| Crystal | Symmetry | Case | Functional | Remark | Result | expt. |
|---|---|---|---|---|---|---|
| SnCrCuS3 | Pnma | - | r²SCAN+rVV10 | the magnetic order is undecided | largest local moment 2.77 Bohr magnetons; saturation magnetization 0.31 T; FM stabilisation energy against the most favourable competing order 0.0 meV per magnetic atom | - |
| Tl2Sb2O9P2 | C2/c | - | r2SCAN meta-GGA | - | magnetic moment 0.00 Bohr magnetons per atom | - |
| Al2InS4 | Fd-3m | - | r2SCAN meta-GGA | - | magnetic moment 0.00 Bohr magnetons per atom | - |
| AlBaGe | P63/mmc | spin-orbit: if heavy | isotropic Eliashberg theory in r²SCAN | - | superconducting T_c within the isotropic approximation to Eliashberg theory 7.8 K | AlBaGe (P-6m2): superconducting temperature = 6.3 K (by magnetic susceptibility, on a pressed powder) |
| Cu6AlTa7O22 | R-3 | - | r²SCAN+U | - | formation enthalpy -2.54 eV/atom | - |
| AlZnAsS | R3m | temperature: 300 | Boltzmann equation in r²SCAN | - | r2SCAN direction-averaged lattice thermal conductivity κ_L at 300 K 17.2 W m⁻¹ K⁻¹; lowest principal lattice thermal conductivity at 300 K from the phonon Boltzmann equation with r2SCAN force constants 17.17 W m⁻¹ K⁻¹; lattice thermal conductivity anisotropy ratio κ_max/κ_min at 300 K (BTE, r2SCAN) 1.00; r2SCAN BTE mode-averaged phonon linewidth normalized by frequency at 300 K 1.00 %; proportion of κ_L due to wave-like phonon tunnelling at 300 K (Boltzmann equation, r2SCAN) 0.51 % | - |
| MoFeO3 | R-3 | - | r²SCAN+U with independent particles and r²SCAN+U's gap, at long wavelengths | - | static birefringence Δn (IPA) 0.140; static refractive index in the independent-particle approximation 2.63 | - |
| Bi2MgCs4 | P21/c | - | r2SCAN meta-GGA | - | calculated density 4.29 g/cm^3; energy above the convex hull of competing phases 47 meV atom⁻¹; cohesive energy 1.79 eV/atom | - |
| MoPb2O4 | Pc | - | r²SCAN+U | - | theoretical VBM–CBM gap 0.98 eV | - |
| GaV2B | P63/mmc | - | DFT (PBEsol) | - | calculated density 6.23 g/cm^3; energy above the convex hull of competing phases 188 meV atom⁻¹; N(E_F) 0.32 per eV per atom | - |
| HgGaSi5As3 | P1 | - | r²SCAN+rVV10 | - | atomic volume 21.9 Å³/atom | - |
| ZnBeIn4S8 | F-43m | - | r2SCAN meta-GGA | - | magnetic moment 0.00 Bohr magnetons per atom | - |